Within GGA-PBE, Mo6PtAl [Pm-3] is found to have a lattice constant a of 4.990 Å.

Within HSE06@PBE, a (112̄0)-oriented MgCd₂ZnS₄ surface [P3m1] (4.0 Å thick layer) is found to have a computed band gap of 3.8 eV.

Within HSE06, a two-dimensional structure of stannous oxide [Pnma] (layer count 2) is found to have a computed smallest direct gap of 3.283 eV. In experiments on bulk SnO (P4/nmm), the smallest direct gap is 2.5 eV.

Within r²SCAN, VNbC₂ [R3̄m] is found to have a lattice constant a of 3.069 Å and a lattice constant c of 14.89 Å.

An In_Cd center in cadmium thioaluminate [I4₁/amd] (substitution level 1/4) was studied in MACE-MPA-0 (machine-learned potential), where its substitution energy equals 0.4 eV.

HfZrN [Pmn2₁] was studied in GGA-PBEsol, where its density of states within about 0.4 eV of the Fermi level equals 0.465 states/eV per atom.

A Mg_Li center in Na₂Li₂Ba₃SrH₁₂ [P4̄m2] (substitution level 1/4) was studied in PBE+D3(BJ) (remark: doubtful: it includes the strain energy of another functional's geometry), where its substitution energy equals 0.9 eV.

The (11-20) surface of Pb4GeSeTe4 [R3m] (8.8 Å film) was studied in PET-OMat-S (machine-learned potential), where its surface energy equals 0.2 J/m2.

a (0 1 0)-oriented ferroelectric sodium nitrite surface (13.7 Å thick layer) was studied in GGA-PBE, where its computed smallest direct gap equals 1.980 eV. Experimentally, bulk NaNO2 (Imm2) has an optical gap of 3.22 eV (77 K, optical absorption onset).

The (110) surface of CaHF [F-43m] (7.7 Å film) was studied in GGA-PBE, where its ionization energy equals 5.0 eV.

Within PBE+D3(BJ), a two-dimensional structure of FeTaSe₄ [Cm] (layer count 2) (remark: doubtful) is found to have a density of states within about 0.2 eV of the Fermi level of 0.292 states/eV per atom.

Within PW91, a (1 1 0)-oriented indium bismuthide surface [F4̄3m] (19.4 Å thick layer) is found to have a work function of 4.0 eV.

Within r²SCAN, a (0 1 0)-oriented TaAl surface [Cmmm] (19.0 Å thick layer) (remark: doubtful: it includes the strain energy of another functional's geometry) is found to have a surface energy of 2.2 J/m2.

Y₂C₂IBr [Cm] was studied in r²SCAN, where its computed band gap equals 0.0 eV.

Within MACE-MPA-0 (machine-learned potential), hexagonal close-packed titanium is found to have a volume of 17 Å³/atom. Experimentally, it has a volume of 17.66 Å³/atom (diffraction).

A S_O center in rutile (titania) (substitution level 1/16) was studied in r²SCAN, where its computed widest gap near the Fermi level equals 1.785 eV and its computed gap between filled and empty levels equals 1.785 eV. In the lab, undoped TiO2 (rutile, P42/mnm) shows a band gap of 3.0 eV.

A V_Ga⁰ center (4-fold site) in InGa₂AlO₆ [Cm] (30-site supercell) was studied in HSE06@PBE, where its computed widest gap near the Fermi level equals 1.794 eV, its computed gap between filled and empty levels equals 0.698 eV, its net spin moment of the cell equals 3 μB and its largest spin moment on one atom equals 0.412 μB.

Within PBE+D3(BJ), a two-dimensional structure of ordered W₀.₅Mo₀.₅S₂ [C2/m] (1L nanosheet) is found to have an ionization energy of 5.8 eV.

A Se_As center in Tl₃AsS₃ [R3m] (substitution level 1/4) was studied in revPBE (remark: doubtful: it includes the strain energy of another functional's geometry), where its substitution energy equals 1.8 eV.

Within r²SCAN, a (0 1 0)-oriented sodium superoxide surface [Pnnm] (13.9 Å thick layer) is found to have a density of states within about 0.2 eV of the Fermi level of 0.994 states/eV per atom.

Within revTPSS, WRuN [P4/nmm] is found to have a density of states within about 0.4 eV of the Fermi level of 0.656 states/eV per atom.

A sheet of 3R-MoS2 [R3m] (3 layers) was studied in non-SCC DFTB+LJ (tight binding), where its hole mass (harmonic mean over directions) equals 0.624 m_e.

Within SevenNet-l3i5 (machine-learned potential), ZrTiSi₂O₈ [P4̄m2] is found to have an energy of formation of -2.9 eV/atom.

Within GGA-PBE, a (1 1 0)-oriented B1 barium telluride surface (9.8 Å thick layer) is found to have a surface energy of 0.5 J/m2.